{"compound": "monoclinic BeZn3Te4", "space_group": "Cm", "system": "[001] axis strained by +3%, remaining dimensions unchanged", "method": "PBE", "strain-induced change in total energy [meV atom⁻¹]": 6.119, "applied uniaxial stress (σ > 0 for tension) [GPa]": 2.385}
{"compound": "damiaoite (PtIn2)", "method": "PBE", "volume per atom [A^3/atom]": 23, "measured": "volume 21.37 Å³/atom (diffraction)"}
{"compound": "tetragonal V2O5", "space_group": "I4/mmm", "system": "at a pressure of 2 GPa", "method": "r2SCAN", "volume per atom [A^3/atom]": 15, "measured": "V2O5 (Pmmn) at ambient pressure: volume 12.91 Å³/atom (diffraction)"}
{"compound": "trigonal LaScO3", "space_group": "P3m1", "system": "at a pressure of 8 GPa", "method": "PBE", "volume per atom [A^3/atom]": 13, "measured": "LaScO3 (Pnma) at ambient pressure: volume 13.31 Å³/atom (diffraction)"}
{"compound": "hexagonal NbTiSi2", "space_group": "P-6m2", "method": "PBE", "remark": "without LO-TO splitting", "highest-frequency Γ mode without LO–TO splitting [1/cm]": 410}
{"compound": "cubic ZrH2", "method": "r2SCAN", "lowest optical phonon frequency at Γ (imaginary shown as negative) [1/cm]": 1037}
{"compound": "Heusler LuAu2In", "system": "(001) in-plane biaxial strain of -1.5%", "method": "PBE", "N(E) within ~0.2 eV of EF [states/eV per atom]": 0.404, "mean magnitude of the group velocity on the Fermi surface [10⁵ m/s]": 8.808, "strain-induced change in total energy [meV atom⁻¹]": 1.420, "mean in-plane stress σ∥ (positive = tensile) [GPa]": -0.732}
{"compound": "rhombohedral Hf2Si3C5", "space_group": "R3m", "method": "PBE", "calculated bandgap [eV]": 0.8}
{"compound": "monoclinic ordered LuGa0.5Al0.5O3", "space_group": "Cm", "method": "SevenNet-0+D3(BJ) (machine-learned potential)", "E_f [eV per atom]": -3.0}
{"compound": "fluorite-type PtSn2", "space_group": "Fm-3m", "method": "PBE", "volume per atom [A^3/atom]": 23, "measured": "volume 22.25 Å³/atom (diffraction)"}
{"compound": "hexagonal Pt2NiCu", "space_group": "P-6m2", "method": "LDA", "N(E) within ~0.2 eV of EF [states/eV per atom]": 1.390, "mean magnitude of the group velocity on the Fermi surface [10⁵ m/s]": 2.666, "DOS spin polarization near EF [%]": -66.02, "maximum spin magnetic moment on a single atom [μ_B]": 0.824}
{"compound": "tetragonal Sr2RuSnO6", "space_group": "I4/m", "method": "HSE06", "maximum spin magnetic moment on a single atom [μ_B]": 1.566}
{"compound": "orthorhombic SrZrO3", "space_group": "Imma", "system": "(001) in-plane biaxial strain of -1.6%", "method": "rigid-ion Morse (force field)", "volume per atom [A^3/atom]": 14, "measured": "unstrained SrZrO3 (Pnma): volume 13.79 Å³/atom (diffraction)"}
{"compound": "rhombohedral Ta5CB4", "space_group": "R-3m", "system": "at a pressure of 3 GPa", "method": "PBEsol", "calculated bandgap [eV]": 0.0}
{"compound": "zinc-blende CdTe", "space_group": "F-43m", "method": "PBEsol", "volume per atom [A^3/atom]": 34, "measured": "volume 34.01 Å³/atom (diffraction)"}
{"compound": "orthorhombic Mg2H2SiO5", "space_group": "Imm2", "method": "PBE0@PBE", "calculated Eg^dir [eV]": 7.229}
{"compound": "Na2CoGaF7", "space_group": "Imma", "method": "r2SCAN", "total magnetic moment per atom [Bohr magnetons per atom]": 0.3}
{"compound": "BaPbSn2O6", "space_group": "P4/mmm", "method": "revTPSS", "remark": "doubtful", "hole effective mass mh* harmonically averaged over directions [m0]": 1.421}
{"compound": "monoclinic ordered ZnGe0.5Si0.5N2", "space_group": "Pc", "method": "SevenNet-0 (machine-learned potential)", "volume per atom [A^3/atom]": 11}
{"compound": "cubic ZrC", "method": "SevenNet-l3i5 (machine-learned potential)", "bulk modulus B0 [GPa]": 224, "measured": "bulk modulus 220 GPa (single crystal, 298 K)"}
{"compound": "monoclinic Ag2CuSn", "space_group": "P21/m", "method": "PET-MAD-S 1.6 (machine-learned potential)", "E_f [eV per atom]": 0.1}
{"compound": "NbP", "space_group": "P-6m2", "system": "on the lattice of MoP", "method": "PBEsol", "mean distance to the closest neighbouring atom [Å]": 2.439, "⟨d⟩ from the Nb site to its 6 NNs [Å]": 2.439}
{"compound": "rhombohedral Ag2Cu3NiSi2", "space_group": "R3m", "system": "at a pressure of 3 GPa", "method": "r2SCAN", "volume per atom [A^3/atom]": 13}
{"compound": "B2NAs", "space_group": "C2/m", "system": "on the lattice of B2NP", "method": "vdW-DF-cx", "calculated bandgap [eV]": 0.0}